Simulation summary

cubic TaSi₃Ge₄ [P-43m, No. 215] by DFT-PBEsol → calculated density 5.101 g cm⁻³, average nearest-neighbor distance 2.440 angstrom, cell length a 5.655 angstrom, avg. NN distance at the Ta site (4 neighbors) 2.508 angstrom
hexagonal ZnGa₂PbO₆ [P-6m2, No. 187] by WC (remark: doubtful) → mean density of states in a window of roughly ±0.2 eV centred on E_F 0.207 states/eV per atom
triclinic H₁₂CuSnN₂O₆ [P-1, No. 2] by r2SCAN+D3(BJ) (remark: doubtful) → direction-averaged hole mass m_h (harmonic mean) 2.643 m_0
monoclinic Nb₄SiCN₂ [C2/m, No. 12] by DFT-PBEsol (remark: doubtful: it includes the strain energy of another functional's geometry) → formation energy from the elements -0.77 eV/atom
cubic V₂GaO₄ [Fd-3m, No. 227], under biaxial strain of +2% in the (110) plane by DFT (LDA) → calculated density 5.691 g cm⁻³, average nearest-neighbor distance 1.880 angstrom, shortest O–neighbor distance in the first coordination shell 1.823 angstrom, longest O–X distance (X = first-shell neighbor) 2.031 angstrom, ε_zz (z normal to the (110) plane) -2.441 %
tetragonal Pb₂HfTiO₆ [P4/mmm, No. 123] by DFT-PBE (remark: without LO-TO splitting) → highest-frequency Γ mode without LO–TO splitting 717 cm^-1
tetragonal ScYN₂ [P4/mmm, No. 123] by DFT (r2SCAN) (remark: doubtful) → CBM effective mass 0.23 m_0
tetragonal Sr₃MgO₄ [P4/mmm, No. 123] by SevenNet-0 (machine-learned potential) → formation energy from the elements -2.59 eV/atom
trigonal Cr₃Mo₃CN₅ [P3m1, No. 156] by DFT-PBE → calculated density 7.568 g cm⁻³, average nearest-neighbor distance 2.084 angstrom, cell length a 2.973 angstrom, c lattice constant 15.08 angstrom, avg. NN distance at the Cr site (6 neighbors) 2.079 angstrom
rock-salt ZnO [Fm-3m, No. 225] by HSE06@PBE → computed lowest direct band-gap energy E_dir 3.669 eV [experimental value: ZnO (P63mc): band gap = 3.2 eV (300 K)]
trigonal InGa₃Te₂Se₂ [P3m1, No. 156] by PBE+D3(BJ) → B_0 28 GPa
tetragonal Fe₈Co₇Pd [P4/mmm, No. 123] by DFT-PBE → formation energy from the elements -0.05 eV/atom
rhombohedral MgCdSn₂O₆ [R3, No. 146], under biaxial strain of +1.5% in the (10-10) plane by SevenNet-0 (machine-learned potential) → volume per atom 12.8 A^3/atom
tetragonal Na₃ScF₂Cl₄ [I4/mmm, No. 139] by DFT (r2SCAN) (remark: doubtful) → direction-averaged hole mass m_h (harmonic mean) 3.343 m_0
ZnAl2O4 spinel [Fd-3m], -1.5% biaxial strain in the (001) plane by DFT-PBE → calculated density 4.518 g cm⁻³, average nearest-neighbor distance 1.923 angstrom, shortest O–neighbor distance in the first coordination shell 1.916 angstrom, longest O–X distance (X = first-shell neighbor) 1.965 angstrom, ε_zz (z normal to the (001) plane) 1.610 % [experimental value: unstrained ZnAl2O4 (gahnite, cubic spinel, Fd-3m): density = 4.6 g/cm³ (mineral, specific gravity)]
trigonal Mg₂ZnO₃ [P-3m1, No. 164], under biaxial strain of +1% in the (11-20) plane by DFT-PBEsol → cell length a 3.015 angstrom, c lattice constant 7.381 angstrom, calculated density 4.666 g cm⁻³, average nearest-neighbor distance 2.112 angstrom, shortest Mg–neighbor distance in the first coordination shell 2.103 angstrom, longest Mg–X distance (X = first-shell neighbor) 2.135 angstrom
monoclinic HfO2 [P21/c], +3% uniaxial strain along [100] by HSE06@PBE → computed lowest direct band-gap energy E_dir 5.756 eV [experimental value: unstrained HfO2 (monoclinic, P21/c): smallest direct gap = 5.61 eV (powder, 300 K, diffuse reflectance)]
orthorhombic Be₂ZnF₆ [C222, No. 21] by DFT (r2SCAN) → formation energy from the elements -3.13 eV/atom
monoclinic Ga₄B₃P₇ [Cm, No. 8] by PET-OMAD-S (machine-learned potential) → Debye characteristic temperature from elastic data 558.5 K
cubic LiPd₂Sn [Fm-3m, No. 225] by DFT (r2SCAN) (remark: doubtful: it includes the strain energy of another functional's geometry) → formation energy from the elements -0.63 eV/atom
monoclinic Pb₂P₂S₇ [C2, No. 5] by mBJ → direction-averaged hole mass m_h (harmonic mean) 1.359 m_0
Cd3S2Se [P3m1], +1.5% biaxial strain in the (0001) plane by DFT-PBE → direction-averaged hole mass m_h (harmonic mean) 0.314 m_0, strain-induced change in total energy 2.981 meV atom⁻¹, ⟨σ_∥⟩ (tension positive) 1.255 GPa
CuAlO2 [P3m1] by SevenNet-0 (machine-learned potential) → B_0 117 GPa [experimental value: CuAlO2 (R-3m): bulk modulus = 200 GPa (high-pressure X-ray diffraction)]
tetragonal CoNiCu [I4mm, No. 107] by SevenNet-0 (machine-learned potential) → formation energy from the elements 0.09 eV/atom